At the DFT (r2SCAN) level, Ba3 In2 O9 W1 (P3̄m1) (remark: without LO-TO splitting) shows a highest Γ-point phonon frequency of 824 cm^-1. According to DFT (r2SCAN), Be1 Cl4 Li2 (I4̄2m) (remark: without LO-TO splitting) has a highest Γ-point phonon frequency of 543 cm^-1. According to DFT (r2SCAN), K1 Li3 N4 O12 (R32) (remark: without LO-TO splitting) has a highest Γ-point phonon frequency of 1443 cm^-1. According to DFT (r2SCAN), Li1 N2 Pa1 (I4₁/amd) (remark: without LO-TO splitting) has a highest Γ-point phonon frequency of 522 cm^-1. At the r2SCAN+rVV10 level, Br3 Hg1 Tl1 (P4/mmm) (remark: without LO-TO splitting) shows a highest Γ-point phonon frequency of 190 cm^-1. At the DFT (r2SCAN) level, sodium tetrafluoroscandate (P4/nbm) (remark: without LO-TO splitting) shows a highest Γ-point phonon frequency of 513 cm^-1. At the r2SCAN+D4 level, Ge1 I2 La2 (R3̄m) (remark: without LO-TO splitting) shows a highest Γ-point phonon frequency of 180 cm^-1. At the r2SCAN+rVV10 level, stannite-type Cu₂HgGeS₄ (remark: without LO-TO splitting) shows a highest Γ-point phonon frequency of 380 cm^-1. According to DFT (r2SCAN), C3 Ge2 Si1 (Cmc2₁) (remark: without LO-TO splitting) has a highest Γ-point phonon frequency of 819 cm^-1. According to DFT (r2SCAN), laurite (ruthenium(IV) sulfide) (remark: without LO-TO splitting) has a highest Γ-point phonon frequency of 430 cm^-1. According to DFT (r2SCAN), B2 Be1 Na2 O5 (C2) (remark: without LO-TO splitting) has a highest Γ-point phonon frequency of 1399 cm^-1. According to r2SCAN+rVV10, Na2 S3 Ti1 (C2/m) (remark: without LO-TO splitting) has a highest Γ-point phonon frequency of 343 cm^-1. At the r2SCAN+rVV10 level, NaBiSn2Te4 (R-3m) (remark: without LO-TO splitting) shows a highest Γ-point phonon frequency of 156 cm^-1. At the DFT (r2SCAN) level, LiV2ReO9 (P3m1) (remark: without LO-TO splitting) shows a highest Γ-point phonon frequency of 1086 cm^-1. According to DFT (r2SCAN), rubidium aluminate (I4̄2d) (remark: without LO-TO splitting) has a highest Γ-point phonon frequency of 889 cm^-1. According to DFT (r2SCAN), dysprosium orthoborate (P2₁2₁2₁) (remark: without LO-TO splitting) has a highest Γ-point phonon frequency of 1373 cm^-1. At the r2SCAN+rVV10 level, CdI2-type germanium(II) iodide (P3̄m1) (remark: without LO-TO splitting) shows a highest Γ-point phonon frequency of 175 cm^-1. According to r2SCAN+rVV10, O5 Sb2 Si1 (C2/c) (remark: without LO-TO splitting) has a highest Γ-point phonon frequency of 1040 cm^-1. At the DFT (r2SCAN) level, Ruddlesden–Popper Ba₃Zr₂O₇ (remark: without LO-TO splitting) shows a highest Γ-point phonon frequency of 660 cm^-1. At the DFT (r2SCAN) level, BiO(HCO₂) (P2₁/m) (remark: without LO-TO splitting) shows a highest Γ-point phonon frequency of 3083 cm^-1. At the DFT (PBEsol) level, Al2 N4 Ra3 (Pnna) (remark: without LO-TO splitting) shows a highest Γ-point phonon frequency of 661 cm^-1. At the DFT (r2SCAN) level, barium yttrium tantalate (Fm3̄m) (remark: without LO-TO splitting) shows a highest Γ-point phonon frequency of 826 cm^-1. At the DFT (r2SCAN) level, beryllium aluminium oxide (R32) (remark: without LO-TO splitting) shows a highest Γ-point phonon frequency of 1064 cm^-1. According to r2SCAN+rVV10, dipotassium tetrabromopalladate (P4/mmm) (remark: without LO-TO splitting) has a highest Γ-point phonon frequency of 250 cm^-1. In the lab, K2PdBr4 (P4/mmm) shows a highest zone-centre phonon of 254 cm⁻¹ (powder, far-infrared spectrum). At the r2SCAN+rVV10 level, Ba1 Br3 Li1 (Ama2) (remark: without LO-TO splitting) shows a highest Γ-point phonon frequency of 308 cm^-1. At the r2SCAN+rVV10 level, Ag1 Te2 Tl1 Zn1 (I4̄m2) (remark: without LO-TO splitting) shows a highest Γ-point phonon frequency of 150 cm^-1. According to DFT (r2SCAN), caesium hexafluorotantalate (Ia3̄) (remark: without LO-TO splitting) has a highest Γ-point phonon frequency of 688 cm^-1. According to DFT (r2SCAN), Nb1 O6 Ti1 Y1 (P2₁/m) (remark: without LO-TO splitting) has a highest Γ-point phonon frequency of 870 cm^-1. At the DFT (r2SCAN) level, O9 Y2 Zr3 (P1) (remark: without LO-TO splitting) shows a highest Γ-point phonon frequency of 798 cm^-1. At the hybrid DFT (HSE06) level, Na1 Nb1 O2 (P6₃/mmc) (remark: without LO-TO splitting) shows a highest Γ-point phonon frequency of 715 cm^-1. According to DFT (r2SCAN), Mo1 O7 Si2 (C2) (remark: without LO-TO splitting) has a highest Γ-point phonon frequency of 1139 cm^-1. At the r2SCAN+rVV10 level, Cl1 Ge1 I2 Tl1 (Cm) (remark: without LO-TO splitting) shows a highest Γ-point phonon frequency of 253 cm^-1.